- Al3GaInB3N8 (Pm): WC (remark: doubtful: it includes the strain energy of another functional's geometry) mixing enthalpy with respect to Pm Ga2Al3B3N8 and Pm In2Al3B3N8 13.11 meV per atom
- ordered GaSb0.25As0.75 (P3m1): r²SCANh calculated width of the largest electronic gap close to EF 0.325 eV, calculated energy gap between occupied and unoccupied states 0.325 eV; vs experimental value: GaSb0.25As0.75 (alloy, F-43m): band gap = 1.08 eV (film, 300 K, photoemission)
- CdBe4S3Se2 (R3m), (11-20) surface, 3.6 Å film: MACE-MPA-0 (machine-learned potential) surface energy σ 0.28 J/m²
- ScGaS3 (P3m1), sheet, 1 layer: LDA (remark: doubtful) EA 4.28 eV
- 2H-molybdenum ditelluride: HSE06@PBE calculated smallest direct gap 1.523 eV; vs experimental value: smallest direct gap = 1.06 eV (spectroscopic ellipsometry)
- fcc palladium (111) surface, 6.7 Å film: r2SCAN (remark: doubtful: it includes the strain energy of another functional's geometry) surface energy σ 1.55 J/m²; vs experimental value: Pd (fcc, Fm-3m): mean surface energy = 2.1 J/m²
- silicon carbide (SiC) (R-3m), As-on-Si substitution (As_{Si}), 1 in 14: PBE calculated width of the largest electronic gap close to EF 0.311 eV, calculated energy gap between occupied and unoccupied states 0.000 eV; vs experimental value: undoped SiC (4H, P63mc): band gap = 3.25 eV (298 K)
- VTiSi4 (P2/c), neutral missing Si atom (Va_{Si}) (next to 5 Si, 2 Ti and 3 V), 24-atom cell, from the pure elements: LDA ΔEf 2.35 eV
- ordered Cd0.5Zn0.5Se (11-20) surface (P3m1), 6.2 Å film: vdW-DF2 EA 4.57 eV
- ZrHfAl4C5 (Cm), Si-on-C substitution (Si_{C}) (site 5 of 5), 1 in 15: PET-OMAD-S (machine-learned potential) substitution energy 1.50 eV
- tungsten sulfoselenide (WSeS) (P-6m2), neutral missing W atom (v_{W}) (next to 6 S), 36-atom cell: LDA calculated width of the largest electronic gap close to EF 0.298 eV, calculated energy gap between occupied and unoccupied states 0.298 eV; vs experimental value: WSeS (P3m1): optical gap = 1.89 eV (film, 1 layer, 4 K, reflectance contrast and photoluminescence)
- HfZr3O8 (Amm2), Nb substituting for Zr (site 2 of 2), 1 in 6: rVV10 net spin magnetisation per cell 0.999 μB, largest on-site spin moment 0.728 μB
- orthorhombic NiTiSi (100) surface (Pnma), 9.1 Å film: PBEsol average nearest-neighbor distance ⟨dNN⟩ 2.354 Å, slab thickness between the outermost nuclei 8.785 Å, shortest interatomic distance 2.213 Å
- ordered W0.75Mo0.25Si2 (010) surface (Immm), 3.9 Å film: r2SCAN E_vac − EF 4.56 eV
- zinc blende beryllium selenide (F-43m), neutral native Se interstitial (Se_{i}), 54-atom cell, Be-rich: PBEsol ΔEf 5.83 eV
- HfTiSn2S8 (P3m1), Ga substituting for Sn (site 1 of 2), 1 in 6: LDA (remark: doubtful) net spin magnetisation per cell 0.000 μB, largest on-site spin moment 0.000 μB